Compound & Symmetry & Case & Method & Remark & Result & measured \\
\hline
scheelite NaReO$_4$ & - & using the AgReO$_4$ cell parameters & DFT (PBE) & - & B$_0$ 22 GPa & - \\
SnZrO$_3$ & Pm$\bar{3}$m & relaxed from Pmmm & DFT (r2SCAN) & - & heat of formation -2.52 eV/atom & - \\
WSeTe & - & nanosheet, ε$_{biax}$ = +1.2% in plane & DFT (r2SCAN) & doubtful & ionisation energy 5.54 eV & - \\
Al$_3$NP$_2$ & I$\bar{4}$m2 & - & SevenNet-l3i5 (machine-learned potential) & - & elastic modulus C$_{44}$ 64.63 GPa; VRH Poisson's ratio 0.295; Vickers hardness predicted by an empirical model 6.618 GPa; longitudinal sound velocity v$_l$ (polycrystalline) 7.533 km/s; transverse sound velocity v$_t$ of the polycrystalline aggregate 4.062 km/s; Debye temperature derived from elastic moduli 531.9 K & - \\
ordered Zr$_{0.5}$Ti$_{0.5}$N & P4/mmm & - & DFT (PBE) & without LO-TO splitting & top zone-centre optical mode 549 cm⁻¹ & - \\
defect chalcopyrite HgGa$_2$S$_4$ & - & (001) biaxial strain, ε = +1.5% & DFT (PBEsol) & - & a-axis lattice constant 5.594 Å; cell length c 10.06 Å; crystal density 4.943 g cm⁻³; average nearest-neighbor distance ⟨d$_{NN}$⟩ 2.325 Å; shortest bond length from Ga to its first coordination sphere 2.287 Å; largest Ga–ligand distance in the first coordination shell 2.289 Å & unstrained HgGa2S4 (defect chalcopyrite, I-4): a = 5.507, c = 10.23 Å (298 K), density 5 g/cm³ \\
Th$_2$BiPTe$_2$ & P$\bar{4}$m2 & - & DFT (r2SCAN) & - & computed band-gap energy 0.00 eV & - \\
ordered NiGe$_{0.25}$Si$_{0.75}$ & R3 & (0001) biaxial strain, ε = -0.5% & PET-OMat-S (machine-learned potential) & - & volume 11.8 A^3/atom & - \\
CsCl-type MgY & - & - & WC & - & volume 26.6 A^3/atom & volume 27.65 Å³/atom (diffraction) \\
Bi$_4$NO$_4$Cl & C2/m & - & DFT-LDA & - & volume 17.3 A^3/atom & - \\
ordered Hg$_{0.5}$Zn$_{0.5}$S & P3m1 & - & SevenNet-l3i5 (machine-learned potential) & - & volume 23.5 A^3/atom & - \\
CsCl-type RuSi & Pm-3m & - & DFT (PBEsol) & doubtful & density of states N(E) averaged over approximately E$_F$ ± 0.2 eV 0.138 states/eV per atom & - \\
Hf2ZrO6 & P-3m1 & - & DFT (r2SCAN) & - & conduction-band effective mass 1.12 mₑ & - \\
ZrPtS$_2$Se$_2$ & P3m1 & - & rev-vdW-DF2 & - & heat of formation -0.97 eV/atom & - \\
LaB3C3 & R3m & - & DFT (PBEsol) & - & volume 9.8 A^3/atom & - \\
ordered MnSe$_{0.5}$Te$_{0.5}$ & P4mm & - & rev-vdW-DF2 & - & volume 20.1 A^3/atom & - \\
Fe & Fm-3m & - & DFT (PBE) & doubtful & elastic modulus C$_{44}$ 241.7 GPa; VRH Poisson's ratio 0.251; longitudinal sound velocity v$_l$ (polycrystalline) 7.540 km/s; transverse sound velocity v$_t$ of the polycrystalline aggregate 4.349 km/s; Debye temperature derived from elastic moduli 662.3 K & Fe (Im-3m): Poisson's ratio 0.293 (293 K, soft), Debye temperature 460 K (298 K, calorimetric, from heat capacity); Fe (bcc, Im-3m): longitudinal speed of sound 5800 m/s; Fe (α, Im-3m): transverse speed of sound 3.24 km/s (298 K) \\
Ba$_3$Ti$_2$SnO$_9$ & Cmm2 & uniaxially strained by +2.4% along [010] & DFT (r2SCAN) & - & energy relative to the unstrained structure 6.195 meV atom⁻¹; axial stress under uniaxial loading (tensile positive) 6.277 GPa & - \\
K$_2$CuF$_4$ & P2$_1$/c & - & PBE+U & - & largest atomic spin magnetic moment 0.809 Bohr magnetons & - \\
Al$_7$Ga$_2$P$_3$As$_6$ & Cm & - & DFT (PBEsol) & - & a-axis lattice constant 6.863 Å; b 11.89 Å; cell length c 9.709 Å; crystal density 3.651 g cm⁻³; average nearest-neighbor distance ⟨d$_{NN}$⟩ 2.408 Å; lattice parameter β (conventional cell) 90.01 ° & - \\
ordered Ta$_{0.5}$Nb$_{0.5}$P & C2 & (010) biaxial strain, ε = +0.5% & DFT-LDA & - & volume 15.3 A^3/atom & - \\
ordered Sn$_{0.5}$Si$_{0.5}$O$_2$ & C2 & (010) biaxial strain, ε = +1.2% & PBE+D3(BJ) & - & volume 16.5 A^3/atom & - \\
MnFeCo$_2$Ni$_4$ & Pmm2 & - & PET-OMat-S (machine-learned potential) & - & heat of formation -0.05 eV/atom & - \\
HfO$_2$ & Pca2$_1$ & (001) biaxial strain, ε = -1.5% & HSE06@PBE & - & computed band-gap energy 6.30 eV & unstrained HfO2 (monoclinic, P21/c): band gap 5.7 eV \\
MgGeN$_2$ & P3m1 & uniaxially strained by +1.6% along [0001] & PW91 & - & energy relative to the unstrained structure 2.462 meV atom⁻¹; axial stress under uniaxial loading (tensile positive) 3.801 GPa & - \\
NaNbO$_3$ & Pna2$_1$ & (001) biaxial strain, ε = +1.5% & DFT-LDA & doubtful & cell length c 7.666 Å; average nearest-neighbor distance ⟨d$_{NN}$⟩ 1.969 Å; shortest bond length from Nb to its first coordination sphere 1.866 Å; largest Nb–ligand distance in the first coordination shell 2.079 Å; out-of-plane strain ε$_⊥$ for the (001) orientation -1.257 % & - \\
Ba2AsVO6 & Pm & on the lattice of Ba2SbVO6 & DFT (PBEsol) & - & DOS(E$_F$) 0.202 states/eV per atom; spin polarization around the Fermi energy 74.58 % & - \\
ordered Sn$_{0.1}$Si$_{0.4}$Ge$_{0.5}$ & R3m & (0001) biaxial strain, ε = -1.5% & GFN1-xTB (tight binding) & - & volume 23.5 A^3/atom & - \\
CoPS$_3$ & C2/m & - & rev-vdW-DF2 & - & crystal density 3.568 g cm⁻³; average nearest-neighbor distance ⟨d$_{NN}$⟩ 2.159 Å; a-axis lattice constant 5.790 Å; b 9.996 Å; cell length c 6.281 Å; lattice parameter β (conventional cell) 107.6 ° & a = 5.897, b = 10.216, c = 6.664 Å (monoclinic layered, single crystal, 250 K, single-crystal neutron diffraction, on the paper's own axes) \\
FeCoB$_2$ & Amm2 & sheared by +4.5% between the [001] and [100] axes & DFT (PBE) & - & average nearest-neighbor distance ⟨d$_{NN}$⟩ 1.955 Å; shortest bond length from B to its first coordination sphere 1.812 Å; largest B–ligand distance in the first coordination shell 1.861 Å & - \\
ordered Hf$_{0.25}$Zr$_{0.75}$O$_2$ & Amm2 & (010) biaxial strain, ε = -1.5% & DFT (PBEsol) & - & largest Zr–ligand distance in the first coordination shell 2.093 Å; out-of-plane strain ε$_⊥$ for the (010) orientation 1.206 % & - \\
B2 CuZr & - & +2% biaxial (111) strain at constant perpendicular cell length & DFT (PBE) & - & average electron speed at the Fermi level 2.817 10⁵ m/s & - \\